rigid-ion Morse (force field) predicts that Mg2ZnO3 [C2/m] (-2% biaxial strain in the (010) plane) has a volume of 9 Å³/atom.
rev-vdW-DF2 predicts that TaRuN2 [P-6m2] has a volume of 11 Å³/atom.
MACE-MPA-0 (machine-learned potential) gives ScLuAl2O6 [P-3m1] a volume of 11 Å³/atom.
CHGNet 0.3.0 (machine-learned potential) predicts that orthorhombic WVO4 [Cmmm] (remark: doubtful: it relaxed to a cell whose proportions differ from the given one's by over 8%) has a volume of 11 Å³/atom.
SevenNet-l3i5 (machine-learned potential) gives InAlO2 [R-3m] a volume of 12 Å³/atom.
In the lab, Ni3Fe (Pm-3m) shows a volume of 11.14 Å³/atom (diffraction). EAM (force field) predicts that L12 Ni3Fe [Pm-3m] has a volume of 10 Å³/atom.
LDA predicts that trigonal Zr2SSeTe2 [P3m1] has a volume of 25 Å³/atom.
PET-OMat-S+D3(BJ) (machine-learned potential) gives rhombohedral BiPSeTe2 [R3m] a volume of 27 Å³/atom.
PBEsol predicts that tetragonal FeCo6Pt [P4/mmm] (-1.5% (110) biaxial strain) has a volume of 11 Å³/atom.
PET-OMAD-S (machine-learned potential) gives hexagonal NbCrAlC [P-6m2] a volume of 13 Å³/atom.
PBEsol gives BaTl2 [P63/mmc] a volume of 33 Å³/atom.
PBE gives MnZnAsF [P3m1] (at 6 GPa) a volume of 18 Å³/atom.
PBEsol predicts that orthorhombic GaAlP2 [Pmn21] has a volume of 20 Å³/atom.
PBEsol gives monoclinic Co2AgPd [P2/m] (+1% [001] uniaxial strain) a volume of 13 Å³/atom.
PBE gives rhombohedral Ti8C5 [R-3m] (under 8 GPa pressure) a volume of 12 Å³/atom.
PBE predicts that tetragonal IrAgNiAl9 [P4mm] has a volume of 15 Å³/atom.